- ScIn2P2As (P-6m2): r2SCAN+D3(BJ) near-Fermi-level density of states (DOS, window half-width ≈ 0.2 eV) 0.079 states/eV per atom
- BC2As (Pmm2): MS2 (remark: doubtful: it includes the strain energy of another functional's geometry) E_form 0.59 eV atom⁻¹
- RuCoAl2 (P4/mmm): SevenNet-0 (machine-learned potential) lowest optical phonon frequency at Γ (imaginary shown as negative) 116.9 1/cm
- SrSnTi2O6 (P4/mmm): MACE-MPA-0 (machine-learned potential) E_form -2.82 eV atom⁻¹
- Heusler MnFe2Al: r²SCAN (remark: not the ground state; doubtful) near-Fermi-level density of states (DOS, window half-width ≈ 0.2 eV) 1.116 states/eV per atom, spin polarization around the Fermi energy -34.85 %
- 3R-MoSSe (R3m), +1% uniaxial strain along [11-20]: vdW-DF2 (remark: without LO-TO splitting) ω_max(Γ) 389 1/cm; vs lab value: MoSSe (Janus 2H-type monolayer, P3m1): highest zone-centre phonon 444 cm⁻¹ (monolayer, 10 K, Raman)
- TaMnRuAl (F-43m), -0.5% biaxial strain in the (001) plane: LDA magnetic moment 0.20 Bohr magnetons per atom
- In3Ga (Cmmm), -3% biaxial strain in the (100) plane: r²SCAN calculated energy gap 0.00 eV
- SbB7N8 (Cm), +0.75% uniaxial strain along [010]: GFN1-xTB (tight binding) mean atomic volume 11.0 Å3/atom
- ordered Zr0.4Ti0.6N (R-3m): GGA-PBE calculated energy gap 0.00 eV
- greenockite (CdS): GW (G0W0@PBE) calculated energy gap 2.04 eV; vs lab value: band gap 2.4 eV (bulk)
- stannite Cu2HgSiTe4 (I-42m), +1.5% uniaxial strain along [110]: GGA-PBE (remark: doubtful) tension-positive uniaxial stress 0.808 GPa
- ordered AlP0.5As0.5 (R3m), +2.4% biaxial strain in the (0001) plane: GGA-PBE lowest optical phonon frequency at Γ (imaginary shown as negative) 94.27 1/cm
- PbS (P6_3mc): HSE calculated energy gap 0.57 eV; vs lab value: PbS (phase not stated): band gap 0.41 eV (bulk crystal)
- GePb2C2 (R3m): rVV10 mean atomic volume 22.5 Å3/atom
- Fe3NiN (Pm-3m), +1.5% uniaxial strain along [110], other dimensions held: GGA-PBEsol (remark: doubtful) total DOS at the Fermi energy 0.996 states/eV per atom
- Y4MnCuTi2O12 (P-1), -3% biaxial strain in the (001) plane: GGA-PBE calculated energy gap 0.00 eV
- Al4N3As (Amm2): PET-OMAD-S (machine-learned potential) E_form -0.86 eV atom⁻¹
- HfSnO4 (P-4m2): HSE06@PBE calculated energy gap 3.38 eV
- wurtzite GaP (P63mc), +1.2% uniaxial strain along [11-20]: GGA-PBE mean ε_trans -0.247 %
- ordered Ga1.5Al0.5O3 (Cm), -2% uniaxial strain along [010]: GFN1-xTB (tight binding) ΔE vs. the undeformed cell 2.553 meV atom⁻¹, tension-positive uniaxial stress -3.765 GPa
- hexagonal MnTe: LDA (remark: not the ground state) near-Fermi-level density of states (DOS, window half-width ≈ 0.2 eV) 0.891 states/eV per atom, avg. Fermi velocity v_F 3.224 10⁵ m/s, spin polarization around the Fermi energy -21.94 %, largest atomic spin magnetic moment 3.551 μB; vs lab value: ordered moment 5 μB (NiAs type, for Mn)
- Al3P2As (P-3m1): r2SCAN+D3(BJ) (remark: doubtful: it includes the strain energy of another functional's geometry) E_form -0.36 eV atom⁻¹
- Ba4Sc2Ni2O9 (Fmmm): PBE+U lattice constant a 8.334 Å, b-axis length 8.493 Å, c 15.74 Å